DFT results

hybrid DFT (HSE06) run on CCr2PtW (space group P4/mmm, tetragonal), +0.5% equibiaxial strain in (001) finished: computed band gap = 0.0 eV
SOGGA11-X run on AlBi2IS4 (space group C2/m, monoclinic), +2% equibiaxial strain in (001) finished: computed band gap = 3.9 eV
hybrid DFT (HSE06) run on Ge6S3Se2Te (space group Cm, monoclinic), -1.2% equibiaxial strain in (001) finished: computed band gap = 0.3 eV
vdW-DF3-opt1 run on KN5O2P (space group P21/c, monoclinic) finished: computed band gap = 0.0 eV
GW (G0W0@r2SCAN) run on BiO2 (space group C2/c), +3% biaxial strain in the (001) plane finished: computed band gap = 2.1 eV; vs experimental value: unstrained BiO2 (C2/c): optical gap 2.0 eV (at an unstated temperature)
SCAN run on CoPd2Sn (space group F-43m, cubic) finished: computed band gap = 0.0 eV
MN15 run on LiS (space group P63/mmc) finished: computed band gap = 4.4 eV
SCAN0 run on Ca4O10Ti3 (space group I4/mmm, tetragonal) finished: computed band gap = 4.5 eV
hybrid DFT (HSE06) run on Cu3Ti2 (space group I4/mmm, tetragonal), +1.5% [001]/[100] shear strain finished: computed band gap = 0.0 eV
hybrid DFT (HSE06) run on brannerite-type zinc metavanadate (space group C2/m, monoclinic), -3% equibiaxial strain in (010) finished: computed band gap = 3.5 eV; vs experimental value: unstrained ZnV2O6 (C2/m): band gap 2.09 eV (powder, diffuse reflectance)
DFT (PBEsol) run on Al5As2N3 (space group R3m, rhombohedral), constrained to the Ga5N3As2 lattice finished: computed band gap = 0.0 eV
DD-RSH-CAM run on Cd2AlIn3O8 (space group R-3m) finished: computed band gap = 3.9 eV
DFT (r2SCAN) run on NbPtSe2Te2 (space group P-3m1) finished: computed band gap = 0.0 eV
HSE06+D3(BJ) run on beta-gallium telluride, at 2 GPa finished: computed band gap = 0.6 eV; vs experimental value: GaTe (P63/mmc): smallest direct gap 1.45 eV (film, optical transmission)
r2SCAN+rVV10 run on AsGa2In4P5 (space group P3m1, trigonal) finished: computed band gap = 0.5 eV
hybrid DFT (HSE06) run on Ru6PtPd (space group Fm-3m) finished: computed band gap = 0.0 eV
DFT-LDA run on Al2Ca2Cu5 (space group P4/mmm, tetragonal) finished: computed band gap = 0.0 eV
PBEsol+DMFT run on Cu3InS6 (space group Cmmm, orthorhombic) finished: computed band gap = 0.0 eV
hybrid DFT (HSE06) run on Ta5W3 (space group Im-3m, cubic) finished: computed band gap = 0.0 eV
MS1 run on As2Ba2Ca (space group Cmc21, orthorhombic) finished: computed band gap = 1.3 eV
TASK run on CdMg2S4Zn (space group Cm, monoclinic) finished: computed band gap = 3.8 eV
hybrid DFT (HSE06) run on rutile-type ZrO2 (space group P42/mnm) finished: computed band gap = 5.3 eV; vs experimental value: ZrO2 (phase not stated): band gap 5.8 eV (gate oxide)
hybrid DFT (HSE06) run on Zn2Sn4Se5Te (space group P3m1) finished: computed band gap = 0.0 eV
AM05 run on Cu2In5P4S4Tl (space group I-42m, tetragonal) finished: computed band gap = 0.0 eV